LiCd2InSe4 in Pc by r²SCAN+rVV10 => average volume per atom 27.0 A^3/atom
MnNbI5 in #40 by r²SCAN+U => average volume per atom 45.3 A^3/atom
BiCdO2Cl in #63 by r²SCAN+rVV10 => average volume per atom 17.7 A^3/atom; vs measured: BiCdO2Cl (P21/m): volume = 18.65 Å³/atom (293 K, diffraction)
HgGa2O4 in #227 by r²SCAN+rVV10 => average volume per atom 11.6 A^3/atom
Ag2SiTe3 in #44 by r²SCAN+rVV10 => average volume per atom 29.9 A^3/atom
La2AsTe in #194 by DFT (r2SCAN) => average volume per atom 32.2 A^3/atom
Ti2Ta3N6 in #12 by DFT (r2SCAN) => average volume per atom 10.6 A^3/atom
Hg6B8O15 in #63 by r²SCAN+rVV10 => average volume per atom 12.5 A^3/atom